{"formula": "titania-II", "case": "under biaxial strain of -1% in the (001) plane", "xc": "DFT-PBEsol", "average volume per atom [Å³/atom]": 10.0, "measured": "unstrained TiO2 (P42/mnm): volume 10.41 Å³/atom (diffraction)"}
{"formula": "AlAsBiIn", "sg": "No. 160", "case": "with the lattice vectors of InAlAsSb", "xc": "DFT (LDA)", "remark": "without LO-TO splitting", "maximum zone-center phonon frequency (no LO-TO splitting) [cm⁻¹]": 366}
{"formula": "NiAs-type SnCu", "sg": "P63/mmc", "case": "+0.5% uniaxial strain along [0001]", "xc": "DFT-PBEsol", "remark": "without LO-TO splitting", "maximum zone-center phonon frequency (no LO-TO splitting) [cm⁻¹]": 232}
{"formula": "MoReTe4", "case": "sheet", "xc": "DFT-PBE", "average nearest-neighbor distance [Å]": 2.718, "thickness d from the bottommost to the topmost atom [Å]": 4.069, "a-axis length [Å]": 3.422, "cell length b [Å]": 6.289, "mean distance d_avg of the 3 nearest atoms from the Te site [Å]": 2.762}
{"formula": "quadruple perovskite BiMn7O12", "sg": "No. 8", "xc": "PBE+U", "E_form [eV/atom]": -1.94}
{"formula": "hexagonal GeSb2Te4", "sg": "R-3m", "xc": "rVV10", "a-axis length [Å]": 4.366, "unit-cell parameter c [Å]": 41.34, "volumetric mass density [g/cc]": 6.033, "average nearest-neighbor distance [Å]": 3.053, "measured": "a = 4.252, c = 41.13 Å (21-layer polytype, powder, X-ray diffraction), density 6.467 g/cm³ (stable, layered, calculated from lattice parameters)"}
{"formula": "MoO5W", "sg": "No. 107", "xc": "DFT (LDA)", "DOS within ~0.2 eV of EF [states/eV per atom]": 0.404}
{"formula": "Cd2HgSSe2", "sg": "No. 119", "xc": "DFT-PBE", "bulk modulus B0 [GPa]": 47}
{"formula": "N3Sc2Y", "sg": "No. 12", "case": "C2/m site ordering, fraction of unlike pairs = 50%", "xc": "DFT-PBEsol", "E_form [eV/atom]": -1.97}
{"formula": "CNTa4", "sg": "No. 149", "case": "under biaxial strain of -0.8% in the (11-20) plane", "xc": "DFT-PBEsol", "average volume per atom [Å³/atom]": 13.2}
{"formula": "Se10Ta3V", "sg": "No. 38", "xc": "DFT-r2SCAN", "harmonic mean of the directional hole effective masses [m0]": 0.712}
{"formula": "LaVZn2", "sg": "No. 123", "xc": "PET-OMat-S (machine-learned potential)", "remark": "not the ground state; without LO-TO splitting", "maximum zone-center phonon frequency (no LO-TO splitting) [cm⁻¹]": 193}
{"formula": "B5GaN3P3", "sg": "No. 187", "xc": "DFT (LDA)", "computed lowest direct bandgap [eV]": 0.605}
{"formula": "ScTaGeO", "sg": "P-6m2", "xc": "DFT-PBE", "remark": "doubtful: it includes the strain energy of another functional's geometry", "E_form [eV/atom]": -1.07}
{"formula": "W3MoC4", "sg": "Amm2", "xc": "LAK", "DOS within ~0.2 eV of EF [states/eV per atom]": 0.134}
{"formula": "FeCo4Ni3", "sg": "P3m1", "case": "+5.4% shear strain between [11-20] and [1-100]", "xc": "PET-OMat-S (machine-learned potential)", "E_strain [meV/atom]": 4.887, "shearing stress [GPa]": 2.013}